Simulation summary

Sc₂Ag₃ [#139] | PBEsol | bulk modulus B: 98 GPa
MgNbPt₂ [#123] | PET-OMat-S (machine-learned potential) | bulk modulus B: 158 GPa
CaGeN [#129], neutral antisite Ge on the Ca sublattice, 24-atom cell, chemical potentials of the pure elements | HSE06 (remark: doubtful: it includes the strain energy of another functional's geometry) | defect formation enthalpy ΔHf: 4.03 eV
β-GaN | MACE-MPA-0 (machine-learned potential) | volume per atom: 11.7 Å³/atom [measured: GaN (P63mc): volume = 11.52 Å³/atom (diffraction)]
RuNi [#156] | optB86b-vdW | D(E) averaged from about 0.4 eV below to about 0.4 eV above EF: 1.405 states/eV per atom
Au₁₅AgIn₄ [#123], neutral antisite Au on the In sublattice (site 1 of 2), 40-atom supercell | r2SCAN | mean outward displacement of first-shell atoms from the defect site: -0.009 Å | maximum atomic displacement in the host lattice: 0.033 Å
ordered Cs₀.₅K₀.₅MgSb [#99], neutral Cu interstitial, 24-atom supercell | MS2 | total magnetic moment per cell: 0.926 μB | largest atomic spin magnetic moment: 0.119 μB
SrCaIr2In8 [Pmm2] | LDA | formation energy: -0.41 eV per atom
PdNiGe [P-62m], (10-10) surface, 5.4 Å film | r2SCAN | nearest-neighbor distance averaged over all atoms: 2.375 Å | film thickness (nucleus to nucleus): 3.925 Å | shortest nearest-neighbor distance: 2.310 Å
Ge5Si [C2/m], As substituting for Si, 1 in 6 | PBEsol | calculated HOMO-LUMO energy gap ΔEHL: 0.000 eV
Pt₄Ni₃Al₂ [#12], substitutional Pd on the Pt site (next to 4 Al, 4 Ni and 4 Pt), 1-in-16 replacement | PBEsol | ΔE_sub: 0.11 eV
Sc₃BiSbTe [#5] | MACE-MPA-0 (machine-learned potential) | G_Hill: 37.62 GPa | VRH-averaged elastic modulus E: 93.55 GPa | highest Gamma-point phonon wavenumber of the calculated cell: 197.1 cm^-1 | mixing enthalpy with respect to C2/c Sc₃Sb₂Te and C2/c Sc₃Bi₂Te: 1.615 meV per atom | polycrystalline Poisson's ratio ν (Hill average): 0.243 | longitudinal sound speed in the polycrystalline material: 4.207 km s⁻¹
MnNi3Se4 [P-43m], S substituting for Se, 1 in 16 | r2SCAN | length of lattice vector a: 5.310 Å | average of the 4 shortest interatomic distances from the doping site: 2.162 Å | ΔV/V (per-atom volumes): -0.716 %
Y2CuGa [Fm-3m], (110) surface, 12.3 Å film | r2SCAN | electron work function: 3.55 eV
PdNi₆ [#166], (11-20) face, film thickness 6.3 Å | r2SCAN | magnetization M: 0.72 μB per atom
Sc2ZnN [Cmcm] | optB88-vdW | D(E) averaged from about 0.2 eV below to about 0.2 eV above EF: 0.477 states/eV per atom